Computed values

[HSE06@PBE] GaS (gallium monosulfide), 2D sheet, in the GaSe lattice: theoretical band-gap energy = 2.07 eV
[DFT-PBE] WVO4 (P2/m), +1.5% uniaxial strain along [001], other dimensions held: theoretical band-gap energy = 0.00 eV
[DFT-PBEsol] CdCl₂ (cadmium dichloride) (R3̄m), in the CdBr₂ lattice: theoretical band-gap energy = 3.27 eV [observed: unstrained CdCl2 (R-3m): band gap = 6.4 eV (single crystal, near-normal-incidence reflectance)]
[DFT-PBE] In2Ge2O5 (P-3m1): theoretical band-gap energy = 0.29 eV
[hybrid DFT (HSE06)] Al₂ScYO₆ (P3̄m1), (101̄0)-plane biaxial strain: +2.4%: theoretical band-gap energy = 5.50 eV
[GW (G₀W₀@PBE)] GaInN₂ (P3m1), under biaxial strain of +2% in the (0001) plane, other dimensions fixed: theoretical band-gap energy = 0.38 eV [observed: In0.5Ga0.5N (alloy, wurtzite, P63mc): band gap = 1.75 eV (film, 295 K, optical absorption)]
[DFT-PBE] Ta₃Hf₂C₅ (R3̄m), under an applied pressure of 3 GPa: theoretical band-gap energy = 0.00 eV
[DFT (LDA)] LiTaO3 (R-3c): theoretical band-gap energy = 3.09 eV [observed: LiTaO3 (R3c): band gap = 4.7 eV]
[BLYP] PtSr₄O₆ (R3̄c): theoretical band-gap energy = 2.28 eV
[HSE06@PBE] Al₄Te₂SeS (P3m1), under an applied pressure of 0.5 GPa: theoretical band-gap energy = 1.47 eV
[HSE06@PBE] Ge₂Ga₂O₅ (P3̄m1): theoretical band-gap energy = 1.46 eV
[DFT (r2SCAN)] Zn₈TiZr₃ (R3m), uniaxial strain ∥ [0001]: +0.75%: theoretical band-gap energy = 0.00 eV
[DFT (LDA)] β-potassium bismuth disulfide: theoretical band-gap energy = 1.26 eV [observed: band gap = 1.55 eV (powder, diffuse reflectance)]
[TASK] AlVO4 (I-4m2), -0.5% biaxial strain in the (100) plane: theoretical band-gap energy = 0.97 eV
[HSE06@PBE] AlGa₂InO₆ (R3): theoretical band-gap energy = 4.36 eV
[DFT-PBEsol] γ-indium(II) selenide (R3m): theoretical band-gap energy = 0.20 eV [observed: band gap = 1.26 eV (300 K, Photoluminescence)]
[HSE06@PBE] PtAs₂ (platinum diarsenide) (Pa3̄): theoretical band-gap energy = 0.60 eV [observed: band gap = 0.55 eV]
[GW (G₀W₀@PBEsol)] AlB₃N₃P (Pmm2), under an applied pressure of 4.5 GPa: theoretical band-gap energy = 1.80 eV
[DFT-PBEsol] PtGeSSe (P4mm): theoretical band-gap energy = 0.00 eV
[GFN1-xTB (tight binding)] Ge₃Si (Cm), under biaxial strain of +3% in the (001) plane, other dimensions fixed (remark: doubtful: so small a gap may close between the k-points): theoretical band-gap energy = 0.10 eV
[DFT (r2SCAN)] ZnSnSe₂ (R3̄m): theoretical band-gap energy = 0.00 eV
[HSE06@PBE] In₂BiYO₆ (P3̄m1), (0001)-plane biaxial strain: +3%: theoretical band-gap energy = 2.53 eV
[PBE+D3(BJ)] LiInO (P4/mmm), (110)-plane biaxial strain: -0.8%: theoretical band-gap energy = 0.00 eV
[revPBE] CoHfSi (F4̄3m): theoretical band-gap energy = 0.00 eV
[DFT-PBEsol] C54 TiSi2 (Fddd), at 6 GPa: theoretical band-gap energy = 0.00 eV [observed: TiSi2 (face-centred orthorhombic, Fddd) at ambient pressure: band gap = 0 eV (a metal, no gap)]
[GLLB-SC] rock-salt RbI (Fm-3m): theoretical band-gap energy = 7.32 eV [observed: band gap = 6.1 eV (rocksalt)]
[hybrid DFT (HSE06)] InGaLa₂O₆ (R3̄): theoretical band-gap energy = 5.37 eV
[PBE+D3(BJ)] WPbN₂Se₂ (P4mm): theoretical band-gap energy = 0.00 eV
[GW (G₀W₀@PBE)] InGaPAs (Pmm2): theoretical band-gap energy = 0.97 eV
[optB88-vdW] NbTiBa₂O₆ (P4/mmm), (001)-plane biaxial strain: +2%: theoretical band-gap energy = 0.00 eV
[DFT-PBE] Ba3Cd2As4 (C2/m), -0.5% biaxial strain in the (100) plane: theoretical band-gap energy = 0.00 eV
[GW (G₀W₀@PBE)] SrAlS2F (P4/mmm): theoretical band-gap energy = 1.83 eV